Calculated properties

ordered Hg0.5Zn0.5S0.5Se0.5 (space group R3m) was studied in HSE06@PBE, where its calculated band gap equals 1.05 eV. A 2D form of ReWS2Se2 was studied in DFT (PBE), where its calculated band gap equals 0.00 eV. GeScSbTe4 (space group R3m) was studied in DFT (r2SCAN), where its calculated band gap equals 0.22 eV. In experiments on Al0.5In0.5P (alloy, F-43m), the smallest direct gap is 2.69 eV (film, 5 K). InAlP2 (space group P-4m2) (+0.8% uniaxial strain along [001]) was studied in HSE06@PBE, where its calculated band gap equals 2.23 eV. Within DFT (PBEsol), MgPbS2 (space group R3m) is found to have a calculated band gap of 1.17 eV. Experimentally, GeO2 (rutile, P42/mnm) has a band gap of 4.68 eV. Within HSE06@PBE, beta-quartz GeO2 (space group P6222) is found to have a calculated band gap of 5.13 eV. Within PW91, Pb2SbNbO6 (space group Amm2) (-1.2% isotropic strain within the (001) plane) is found to have a calculated band gap of 0.81 eV. Experimentally, unstrained HfO2 (phase not stated) has a band gap of 5.8 eV. Within HSE06@PBE, tetragonal HfO2 (-3.6% (100) biaxial strain, out-of-plane dimension fixed) is found to have a calculated band gap of 6.28 eV.